Crystal; Symmetry; System; Functional; Remark; Result; observed
trigonal Co-Cu-Ga compound CoCuGa3; P3m1; (11-20) surface plane, film 4.1 angstroms in thickness; SevenNet-0 (machine-learned potential); -; surface formation energy 0.93 J/m²; -
thortveitite (Sc2Si2O7); C2/m; -; HSE06; -; calculated Eg (direct) 6.648 eV; -
LaY2LuO6; Cm; -; MACE-MPA-0 (machine-learned potential); -; "aggregate shear-wave velocity VS 2.525 km s⁻¹; ΘD (elastic) 346.1 K"; -
orthorhombic WGeSi; Fmm2; neutral Si-on-Ge antisite (next to 1 Ge, 4 Si and 5 W), 27-atom host supercell; PBE; -; DOS near EF (about ±0.4 eV) 0.208 states/eV per atom; -
Sn2SSe3; P-1; neutral Se vacancy (site 2 of 3), 24-atom cell, from the pure elements; PET-OMAD-S+D3(BJ) (machine-learned potential); -; energy of formation 1.51 eV; -
trigonal ordered Hf0.25Zr0.25Ti0.5W2; P3m1; -; PBE; -; "a-axis length 5.383 Å; lattice parameter c 8.613 Å"; -
orthorhombic titanium ruthenium oxide TiRuO4; Cmmm; (010) surface plane, film 13.2 angstroms in thickness; HSE06; -; net spin moment 0.33 Bohr magnetons per atom; -
orthorhombic niobium pentoxide; Cmmm; -; PBE; -; formation energy per atom -2.64 eV/atom; Nb2O5 (phase not stated): formation enthalpy -1901 kJ/mol (298 K)
triclinic ordered WSe1.5Te0.5; P-1; -; HSE06@PBE; -; "calculated largest energy gap near the Fermi level 1.297 eV; calculated HOMO-LUMO energy gap ΔEHL 1.297 eV"; -
rhombohedral copper chromium disulfide; R3m; (11-20) surface plane, film 7.0 angstroms in thickness; PBE; -; E_vac − EF 4.86 eV; -
orthorhombic zirconium titanium nitride ZrTiN; Cmmm; -; PET-MAD-S 1.6 (machine-learned potential); -; formation energy per atom -1.43 eV/atom; -
LiPN2; I-42d; (110) surface, 9.7 Å film; LDA; -; calculated Eg (direct) 3.027 eV; -
Fe-Ni compound Fe2Ni; -; thin (10-10)-oriented layer, roughly 10 Å in thickness, a {211} face of the cubic parent, outermost iron substituted with aluminum; LDA; -; "mean NN distance 2.349 Å; thickness excluding van der Waals radii 9.026 Å; minimum distance d_min from a substitution site to any atom in the rest of the slab 2.399 Å"; -
half-Heusler ZrCoSb; -; Sn substituting for Sb, 1/8 substitution; PBEsol; doubtful; "total spin magnetic moment of the cell 0.265 μ_B; highest spin moment of any atom 0.023 μ_B"; -
hexagonal FeTe; P63/mmc; (11-20) surface, 4.0 Å film; LDA; -; E_vac − EF 4.57 eV; FeTe (P4/nmm): work function 4.43 eV (film, 10 layers, (001) face, UPS)
monoclinic ordered In0.4Ga0.6As; C2; -; HSE06@PBE; -; calculated Eg (direct) 0.726 eV; In0.4Ga0.6As (alloy, F-43m): band gap 0.9 eV (polycrystal, direct, n-type, extrapolated to 0 K, optical absorption)
body-centered cubic potassium; -; (110) surface plane, film 18.7 angstroms in thickness; WC; -; E_vac − EF 2.37 eV; work function 2.39 eV (single crystal, (110) face)
rhombohedral ordered AlAs0.5Sb0.5; R3m; (11-20) surface plane, film 6.3 angstroms in thickness; PBE; -; "mean NN distance 2.524 Å; slab thickness d between the centres of the outermost atoms 4.943 Å; separation of the closest pair of atoms 2.451 Å"; -
InGa5P3As3; P31m; (10-10) surface, 18.1 Å film; PBE; -; "mean NN distance 2.417 Å; slab thickness d between the centres of the outermost atoms 17.04 Å; separation of the closest pair of atoms 2.328 Å"; -
monoclinic magnesium metagermanate; C2/m; -; PBE0; -; calculated Eg (direct) 5.229 eV; MgGeO3 (Pbca): optical gap 5.68 eV (polycrystal, 295 K, diffuse reflectance)
monoclinic ordered Ge0.3Si0.7; Cm; Sb substituting for Ge (site 1 of 3), 1/9 substitution; PBE; -; "a-axis length 13.10 Å; unit-cell parameter b 3.942 Å; lattice parameter c 9.656 Å; average bond length at the dopant site (4 nearest neighbors) 2.603 Å; change in cell volume per atom 1.163 %"; -
AlGaAs2; P-4m2; -; LDA; doubtful: it includes the strain energy of another functional's geometry; formation energy per atom -0.40 eV/atom; -
rhombohedral CdPSe3; R-3; two-dimensional (2D) nanosheet, 1L; LAK; -; conduction band minimum below the vacuum level 3.87 eV; -
In2Ga4PSb5; Pm; -; r2SCAN; -; DOS near EF (about ±0.4 eV) 0.056 states/eV per atom; -
orthorhombic Ti-Cu-Al compound TiCuAl2; Imm2; -; PET-OMat-S (machine-learned potential); -; formation energy per atom -0.20 eV/atom; -
CoTiO3; R-3; (0001) surface, 9.2 Å film; SevenNet-0 (machine-learned potential); -; surface formation energy 0.61 J/m²; -
tetragonal calcium tin hafnium oxide Ca2SnHfO6; P4mm; -; PBE; -; electron effective mass m* 0.43 m_e; -
InGa4P5; Imm2; (100) surface, 5.9 Å film; PET-OMAD-S (machine-learned potential); -; surface formation energy 0.86 J/m²; -
hexagonal zirconium nitride; P63/mmc; (10-10) surface plane, film 10.9 angstroms in thickness; PBEsol; doubtful: it includes the strain energy of another functional's geometry; surface formation energy 2.39 J/m²; -
Na4SnS4; P-421c; (001) surface, 10.4 Å film; PBEsol; -; surface formation energy 0.39 J/m²; -
cubic manganese diselenide; Pa-3; (001) surface plane, film 5.8 angstroms in thickness; PBEsol; not the ground state; net spin moment 1.01 Bohr magnetons per atom; -
tetragonal barium copper cobalt arsenide BaCuCoAs2; I-4m2; -; PBE; -; "DOS near EF (about ±0.2 eV) 0.829 states/eV per atom; spin polarization near the Fermi level -21.51 %; highest spin moment of any atom 0.649 μ_B"; -